Computed values

Compound	Symmetry	System	Method	Remark	Result	experiment
Na3ClBr2	P-3m1	at 0.5 GPa	v2-sregTM	-	calculated minimum vertical band gap 4.591 eV	-
Ag2GaBSeS3	P1	-	HSE06	-	CBM effective mass 0.20 m₀	-
InAu2Al	P4/mmm	-	r²SCAN	-	electronic density of states near the Fermi level (within about 0.2 eV) 0.349 states/eV per atom; mean Fermi speed 11.75 10⁵ m/s; free-carrier plasma energy averaged over all directions 9.296 eV; ab-plane unscreened plasma frequency 9.173 eV; Drude plasma frequency for light polarized along c 9.537 eV; ρ × λ (directional average) 7.750 10⁻¹⁶ Ω m²	-
Hg4Al intermetallic	Immm	-	HSE06	-	electronic density of states near the Fermi level (within about 0.2 eV) 0.292 states/eV per atom	-
ZrAgGa2 intermetallic	P4/mmm	+1.5% (001) biaxial strain	sX-LDA	-	calculated band gap 0.0 eV	-
La4Rh4PbSi3 (lanthanum rhodium lead silicide)	I4mm	lattice fixed to that of Y4Rh4PbSi3	LDA	-	calculated band gap 0.0 eV	-
K2GeSnBi2	P3m1	-	optB86b-vdW	doubtful: the gap is so narrow that the bands may be crossed or inverted	calculated band gap 0.1 eV	-
LaOBr	P4/nmm	external pressure of 1.5 GPa	GGA-PBEsol	-	calculated minimum vertical band gap 3.551 eV	LaOBr (P4/nmm) at ambient pressure: optical gap = 5.35 eV (powder, diffuse reflectance edge)
Ti3Zn2Sn intermetallic	P4/mmm	-	HSE06	-	lowest optical phonon frequency at Γ (imaginary shown as negative) 84.08 1/cm	-
ZrTaFe2 intermetallic	P4/mmm	-	HSE06	doubtful	spin polarization near the Fermi level -29.10 %	-
Mg2Y3Li intermetallic	P4/mmm	-	r²SCAN	-	V/N 27 Å3/atom	-
CuAgCdSnS4	I-4	-	LDA	doubtful: it includes the strain energy of another functional's geometry	E_f -0.4 eV atom⁻¹	-